DFT results

Calculations on Ba₃AlN₃ in P2₁/c, no. 14 (temperature: 300) with DFT (r2SCAN) yield a lattice thermal conductivity along c at 300 K by the Boltzmann equation in r2SCAN of 1.93 W/(m K).

Calculations on AuInO2 in R-3m (temperature: 300) with r2SCAN+rVV10 yield a lattice thermal conductivity along c at 300 K by the Boltzmann equation in r2SCAN of 35.50 W/(m K).

With DFT (r2SCAN), we obtain for Be₃Si₂O₇ in P2₁, no. 4 (temperature: 300) a lattice thermal conductivity along c at 300 K by the Boltzmann equation in r2SCAN of 29.16 W/(m K).

Calculations on LiBC in P63/mmc (temperature: 300) with DFT (r2SCAN) yield a lattice thermal conductivity along c at 300 K by the Boltzmann equation in r2SCAN of 27.18 W/(m K) and a rise in the lattice thermal conductivity in r2SCAN at 300 K with one isotope of each element of 13.5 %.

Calculations on YScTe₂Se₂ in P2₁, no. 4 (temperature: 300) with DFT (r2SCAN) yield a lattice thermal conductivity along c at 300 K by the Boltzmann equation in r2SCAN of 1.00 W/(m K).

With DFT (r2SCAN), we obtain for Cu₃CoAl₂O₆ in C2/m, no. 12 (temperature: 300) a lattice thermal conductivity along c at 300 K by the Boltzmann equation in r2SCAN of 88.67 W/(m K).

With r2SCAN+rVV10, we obtain for Mg₁₁HgAs₈ in I4₁, no. 80 (temperature: 300) a lattice thermal conductivity along c at 300 K by the Boltzmann equation in r2SCAN of 0.91 W/(m K).

Calculations on CaPdO₃ in Cmcm, no. 63 (temperature: 300) with DFT (r2SCAN) yield a lattice thermal conductivity along c at 300 K by the Boltzmann equation in r2SCAN of 20.76 W/(m K).

Calculations on Th₂Pa₂O₉ in P3̄m1, no. 164 (temperature: 300) with DFT (r2SCAN) yield a lattice thermal conductivity along c at 300 K by the Boltzmann equation in r2SCAN of 4.22 W/(m K).

Calculations on Rb₄Zn₇Pb₆Sb₁₀ in R3c, no. 161 (temperature: 300) with DFT (r2SCAN) yield a lattice thermal conductivity along c at 300 K by the Boltzmann equation in r2SCAN of 0.57 W/(m K).

Calculations on RbInSb₄ in C2, no. 5 (temperature: 300) with r2SCAN+rVV10 yield a lattice thermal conductivity along c at 300 K by the Boltzmann equation in r2SCAN of 0.42 W/(m K).

With DFT (r2SCAN), we obtain for MgZn₃Sb₄ in P2₁, no. 4 (temperature: 300) a lattice thermal conductivity along c at 300 K by the Boltzmann equation in r2SCAN of 1.61 W/(m K).

With DFT (r2SCAN), we obtain for Be2Ge3O8 in P21/c (temperature: 300) a lattice thermal conductivity along c at 300 K by the Boltzmann equation in r2SCAN of 11.79 W/(m K).

Calculations on zincospiroffite (Zn₂Te₃O₈) (temperature: 300) with DFT (r2SCAN) yield a lattice thermal conductivity along c at 300 K by the Boltzmann equation in r2SCAN of 1.97 W/(m K).

Calculations on aluminum orthoborate in Cmcm, no. 63 (temperature: 300) with DFT (r2SCAN) yield a lattice thermal conductivity along c at 300 K by the Boltzmann equation in r2SCAN of 26.64 W/(m K).

With r2SCAN+rVV10, we obtain for In2GaAlSiTe4 in P1 (temperature: 300) a lattice thermal conductivity along c at 300 K by the Boltzmann equation in r2SCAN of 4.61 W/(m K).

With DFT (r2SCAN), we obtain for radium oxide in P6₃/mmc, no. 194 (temperature: 300) a lattice thermal conductivity along c at 300 K by the Boltzmann equation in r2SCAN of 4.03 W/(m K).

With DFT (r2SCAN), we obtain for Na₃TaNb₂O₆ in P6̄m2, no. 187 (temperature: 300) a lattice thermal conductivity along c at 300 K by the Boltzmann equation in r2SCAN of 4.40 W/(m K).

Calculations on Sr2GeI2 in P21/m (temperature: 300) with r2SCAN+rVV10 yield a lattice thermal conductivity along c at 300 K by the Boltzmann equation in r2SCAN of 0.62 W/(m K).

Calculations on Sr3WO6 in R-3c (temperature: 300) with DFT (r2SCAN) yield a lattice thermal conductivity along c at 300 K by the Boltzmann equation in r2SCAN of 3.85 W/(m K).

Calculations on Zn3Si2O7 in C2221 (temperature: 300) with DFT (r2SCAN) yield a lattice thermal conductivity along c at 300 K by the Boltzmann equation in r2SCAN of 11.74 W/(m K).

With DFT (r2SCAN), we obtain for thortveitite (Sc2Si2O7) in C2/m (temperature: 300) a lattice thermal conductivity along c at 300 K by the Boltzmann equation in r2SCAN of 10.95 W/(m K). Experimentally, it has a thermal conductivity of 9.3 W/(m K) (polycrystal, 295 K, steady-state thermoreflectance).

Calculations on Te4S in C2 (temperature: 300) with r2SCAN+rVV10 yield a lattice thermal conductivity along c at 300 K by the Boltzmann equation in r2SCAN of 0.68 W/(m K).

Calculations on PbPtS in P2₁3, no. 198 (temperature: 300) with DFT (r2SCAN) yield a lattice thermal conductivity along c at 300 K by the Boltzmann equation in r2SCAN of 8.12 W/(m K).

With r2SCAN+rVV10, we obtain for cinnabar-type HgSe in P3121 (temperature: 300) a lattice thermal conductivity along c at 300 K by the Boltzmann equation in r2SCAN of 0.78 W/(m K). In the lab, HgSe (F-43m) shows a thermal conductivity of 1 W/(m K) (300 K).

With DFT (r2SCAN), we obtain for CuAu-ordered GaAlN2 in P-4m2 (temperature: 300) a lattice thermal conductivity along c at 300 K by the Boltzmann equation in r2SCAN of 118.62 W/(m K).

With DFT (r2SCAN), we obtain for Pb₄Sn₂TaAsO₁₃ in P2₁, no. 4 (temperature: 300) a lattice thermal conductivity along c at 300 K by the Boltzmann equation in r2SCAN of 1.21 W/(m K).

With r2SCAN+rVV10, we obtain for NaAlAs₄ in Pnma, no. 62 (temperature: 300) a lattice thermal conductivity along c at 300 K by the Boltzmann equation in r2SCAN of 0.87 W/(m K).

With DFT (r2SCAN), we obtain for PtSn2O6 in P42/mnm (temperature: 300) a lattice thermal conductivity along c at 300 K by the Boltzmann equation in r2SCAN of 46.34 W/(m K).

With DFT (r2SCAN), we obtain for Ti₂Ta₂O₉ in Pmmn, no. 59 (temperature: 300) a lattice thermal conductivity along c at 300 K by the Boltzmann equation in r2SCAN of 5.19 W/(m K).

With DFT (r2SCAN), we obtain for AlF3 in Fd-3m (temperature: 300, grain: 1) a lattice thermal conductivity along c at 300 K by the Boltzmann equation in r2SCAN of 13.92 W/(m K). In experiments on AlF3 (phase not stated), the thermal conductivity is 0.31 W/(m K) (cross-plane, 0.194-0.544 um film on sapphire).

Calculations on HgCd₂ZnSe₄ in I4̄, no. 82 (temperature: 300) with r2SCAN+rVV10 yield a lattice thermal conductivity along c at 300 K by the Boltzmann equation in r2SCAN of 1.09 W/(m K).